Simulation summary

Compound & Space group & Theory & Result & lab value \\
\hline
copper oxysulfate & C2/m & BEEF-vdW & cell length a 9.543 angstrom; unit-cell edge length b 6.499 angstrom; lattice constant c 7.918 angstrom; crystallographic angle β 123.56 ° & a = 9.355, b = 6.312, c = 7.628 Å (monoclinic dolerophanite, C2/m setting, x-ray diffraction, on the paper's own axes) \\
CsCdAuS2 & Cmme & revPBE+D3 & cell length a 6.543 angstrom; unit-cell edge length b 14.014 angstrom; lattice constant c 6.057 angstrom & a = 6.583, b = 14.055, c = 6.037 Å (diffraction, on the paper's own axes) \\
mercuric sulfate & Pmn2$_{1}$ & BEEF-vdW & cell length a 6.661 angstrom; unit-cell edge length b 4.988 angstrom; lattice constant c 5.038 angstrom & a = 6.581, b = 4.785, c = 4.821 Å (diffraction, on the paper's own axes) \\
AlC$_{3}$Ta$_{4}$ MAX phase & - & MS2 & cell length a 3.074 angstrom; lattice constant c 24.555 angstrom & a = 3.08, c = 23.7 Å (MAX phase) \\
Tb$_{3}$Fe$_{5}$O$_{12}$ garnet & - & r²SCANh & cell length a 12.367 angstrom & a = 12.436 Å (garnet, 298 K) \\
KBOC & R3m & PBEsol & cell length a 10.062 angstrom; lattice constant c 8.911 angstrom & a = 10.075, c = 8.864 Å (296 K, diffraction) \\
jeppeite (potassium hexatitanate) & - & revPBE+D3 & cell length a 15.623 angstrom; unit-cell edge length b 3.801 angstrom; lattice constant c 9.153 angstrom; crystallographic angle β 99.96 ° & - \\
InPS4 & I-4 & revPBE+D3 & cell length a 5.493 angstrom; lattice constant c 9.105 angstrom & a = 5.623 Å (tetragonal) \\
bixbyite-type thallic oxide & - & HSE06 & cell length a 10.543 angstrom & a = 10.59 Å (D5_3 (bixbyite type), diffraction) \\
ScRh3 & Pm-3m & optB88-vdW & cell length a 3.920 angstrom & a = 3.898 Å (ordered Cu3Au type) \\
Bi3O4Cl & C2/c & r2SCAN & cell length a 19.450 angstrom; unit-cell edge length b 5.697 angstrom; lattice constant c 5.732 angstrom; crystallographic angle β 105.78 ° & - \\
ilmenite (iron(II) titanate) & - & PBE+D3 & cell length a 5.054 angstrom; lattice constant c 13.954 angstrom & a = 5.088, c = 14.093 Å (ilmenite) \\